Calculated properties

With GGA-PBEsol, we obtain for K2CrO4 (Pnma) an energy of formation of -2.1 eV/atom. Experimentally, it has a formation enthalpy of -1403.7 kJ/mol, or -2.0783 eV/atom (298 K). With r2SCAN+D4, we obtain for wulfenite (PbMoO4) (I41/a) an energy of formation of -2.0 eV/atom. When it is measured, the formation enthalpy is -1051.9 kJ/mol (wulfenite, 298.15 K). With GGA-PBEsol, we obtain for chalcopyrite zinc tin phosphide an energy of formation of -0.2 eV/atom. Experiment gives it a formation enthalpy of -86.6 kJ/mol, or -0.224 eV/atom. With B3LYP, we obtain for rock-salt AgBr (Fm-3m) an energy of formation of -0.5 eV/atom. When it is measured, the formation enthalpy is -100.4 kJ/mol (298.15 K). With GGA-PBE, we obtain for LuPrSe3 (Cmcm, No. 63) an energy of formation of -1.9 eV/atom. With PBE+D3, we obtain for zirconium silicon sulfide (ZrSiS) (P4/nmm, No. 129) an energy of formation of -1.4 eV/atom. Calculations on In2Ag2GeSe6 (Cc, No. 9) with BLYP yield an energy of formation of -0.4 eV/atom. Calculations on lithium borohydride (LiBH4) (Pnma, No. 62) with MS2 yield an energy of formation of -0.4 eV/atom. Measurements on it find a formation enthalpy of -190.8 kJ/mol, or -0.3296 eV/atom (298 K). With LAK, we obtain for NiLu (Pnma, No. 62) an energy of formation of -0.3 eV/atom. In the lab, it shows a formation enthalpy of -95 kJ/mol (give or take 0.023, by high-temperature direct synthesis calorimetry). With r2SCAN0, we obtain for cementite (iron carbide) (Pnma, No. 62) an energy of formation of 0.2 eV/atom. Measurements on Fe3C (Pnma) find a formation enthalpy of 5.98 kcal/mol (orthorhombic, 298 K). With HSE06+D3, we obtain for hexagonal niobium disilicide an energy of formation of -0.8 eV/atom. Experimentally, it has a formation enthalpy of -138.1 kJ/mol, or -0.4771 eV/atom (hexagonal, 298 K). Calculations on mercuric fluoride (HgF2) (Fm-3m, No. 225) with r2SCANh yield an energy of formation of -1.6 eV/atom. Measurements on it find a formation enthalpy of -405 kJ/mol, or -1.4 eV/atom (298 K). With r2SCAN+D3, we obtain for Ba2B6O9(OH)4 (P21) an energy of formation of -2.5 eV/atom. Calculations on powellite (calcium molybdate) with revPBE+D3 yield an energy of formation of -2.5 eV/atom. As measured, it has a formation enthalpy of -369.5 kcal/mol (298 K). Calculations on zirconium disilicide (ZrSi2) (Cmcm, No. 63) with vdW-DF2 yield an energy of formation of -0.3 eV/atom. In the lab, it shows a formation enthalpy of -159.4 kJ/mol, or -0.5507 eV/atom (orthorhombic, 298 K). Calculations on antifluorite beryllium carbide with HSE06 yield an energy of formation of -0.3 eV/atom. In experiments on Be2C (Fm-3m), the formation enthalpy is -117 kJ/mol (at 298 K, by solution calorimetry).